Computed values

In8Al23BiP32 (space group P-42m) by r2SCANh => magnetic moment 0.0 μB per atom
CaLa2Te4 (space group I-42d) by r2SCAN+rVV10 => mass density 6.13 g/cm³, formation energy ΔEcp relative to the most competing phases 19 meV atom⁻¹, cohesive energy 4.83 eV per atom
InGa3N4 (space group Cm) by HSE06 => Nv*K* (electrons, HSE06) 1, smallest principal electron effective mass (HSE06) 0.17 m0, me* (HSE06, heaviest direction) 0.18 m0, minimum vertical separation between the two lowest conduction bands near the CBM (HSE06) 2.6 eV, assured Fermi surface complexity factor for electrons from HSE06 1, assured conduction-band density of states effective mass at the HSE06 level 0.17 m0
NaSbF6 (space group Fm-3m) by r2SCAN+rVV10 => mean atomic volume 18 Å3/atom; vs observed: volume = 17.13 Å³/atom (diffraction)